1. Cd4SSeTe2 (I-4): Stillinger-Weber (force field) bulk modulus B0 49 GPa
2. In4PN2Sb (I-4): r2SCAN computed bandgap 0.00 eV
3. Ti2Fe2Ni2GaAl (P-4m2): SevenNet-0 (machine-learned potential) stiffness matrix element C44 18.98 GPa, highest Γ-point phonon frequency of the simulation cell 303.8 cm⁻¹, VRH Poisson's ratio 0.447, longitudinal wave speed cL in a polycrystal 5.492 km/s, speed of sound (shear waves, polycrystal) 1.704 km/s, θD from elastic constants 248.7 K
4. ordered Cd0.5Hg0.5Te (P4/nmm), superlattice, 4/4 stacking: AM05 V/N 27.3 A^3/atom
5. SrH2S2, ultrathin sheet, 2L, θ = 180°, H atop H: HSE06+D3 computed bandgap 4.79 eV
6. Ba2Ag4Zn2SiGe (Pmm2), 1 + 1 superlattice: PET-OMat-S (machine-learned potential) (remark: doubtful: it relaxed to a cell whose proportions differ from the given one's by over 8%) V/N 23.7 A^3/atom
7. AgCuAs2S2 (P21/c), superlattice, 2/2 stacking: PBEsol V/N 20.8 A^3/atom
8. α-PbO (P4/nmm): rev-vdW-DF2 V/N 20.5 A^3/atom; vs lab value: volume 19.65 Å³/atom (30 K, diffraction)
9. Zn6CuGaTi4 (P2/m), superlattice, 1/1 stacking: PBEsol V/N 14.3 A^3/atom
10. Al4N2PAs (Amm2): HSE06 density of electronic states g(E) within roughly 0.4 eV on either side of the Fermi level 0.061 states/eV per atom
11. TaMoRu2Si2 (Pmm2), 2 + 2 superlattice: LDA (remark: doubtful: it includes the strain energy of another functional's geometry) ΔHf -0.45 eV/atom
12. Zr4Pt4SiGe3 (Pm): PET-OMAD-S (machine-learned potential) V/N 16.6 A^3/atom
13. AgCo3TaNb (R3m): BEEF-vdW density of electronic states g(E) within roughly 0.4 eV on either side of the Fermi level 1.476 states/eV per atom
14. AlGaS2Te (Pmm2), 2 + 2 superlattice: HSE06 computed bandgap 3.20 eV
15. La2FeIrPd2Sb4 (P4mm), 1 + 1 superlattice: r2SCAN density of electronic states g(E) within roughly 0.4 eV on either side of the Fermi level 0.584 states/eV per atom
16. FeMo2Mn2 (P4/m), superlattice, 1/1 stacking: r2SCAN (remark: doubtful) net spin moment 0.99 μB per atom
17. L11 CuPt (R-3m): PBEsol V/N 13.4 A^3/atom
18. ordered Cd0.5Hg0.5SnSe (Pmma), superlattice, 2/2 stacking: r2SCAN V/N 26.9 A^3/atom
19. KRbEu2O4 (P2/m), 1 + 1 superlattice: PBEsol computed bandgap 0.00 eV
20. FeVMnSi (Pmm2), superlattice, 2/2 stacking: PBEsol (remark: doubtful) density of electronic states g(E) within roughly 0.4 eV on either side of the Fermi level 1.069 states/eV per atom, spin polarization near the Fermi level 13.57 %, largest on-site spin moment 2.129 μ_B
21. BSe, ultrathin sheet, two monolayers stacked with a 180° twist, selenium over hollow sites: r²SCAN+D3(BJ) ionization potential 5.53 eV
22. SnS2 (I-42d): MACE-MPA-0 (machine-learned potential) stiffness matrix element C44 13.93 GPa, VRH Poisson's ratio 0.211, longitudinal wave speed cL in a polycrystal 2.467 km/s, speed of sound (shear waves, polycrystal) 1.493 km/s, θD from elastic constants 158.6 K
23. CaGeN (P4/nmm): vdW-DF3-opt1 computed bandgap 0.00 eV
24. BiSbO4 (I41/a): HSE06 computed bandgap 3.72 eV
25. D03-ordered AlFe3: LDA (VWN) net spin moment 1.35 μB per atom; vs lab value: saturation moment per atom 1.3 μB
26. Cd2ZnV (P4/mmm): r2SCAN computed bandgap 0.00 eV
27. ordered MgSi0.5Ge0.5O3 (Amm2), superlattice, 2/2 stacking: PBEsol (remark: doubtful) hole conductivity effective mass (directional harmonic mean) 2.212 mₑ
28. Al2CoIr2FeMn2 (P-4m2): r²SCAN+rVV10 (remark: doubtful: the cell's symmetry or starting geometry may have kept it from a lower structure) density of electronic states g(E) within roughly 0.4 eV on either side of the Fermi level 0.572 states/eV per atom, spin polarization near the Fermi level -1.69 %
29. wurtzite GaAs (P63mc): r²SCAN-L electron band mass 0.05 mₑ; vs lab value: GaAs (zinc blende, F-43m): electron mass 0.067 m_e (0 K)
30. VNbC2 (Pmmn), superlattice, 2/2 stacking: HSE06 V/N 9.9 A^3/atom
31. ordered Sr0.5Ca0.5Pt2Sb2 (P4mm), superlattice, 1/1 stacking: LDA density of electronic states g(E) within roughly 0.4 eV on either side of the Fermi level 0.470 states/eV per atom
32. RhNiTa2 (P2/m), superlattice, 4/4 stacking: HSE06 computed bandgap 0.00 eV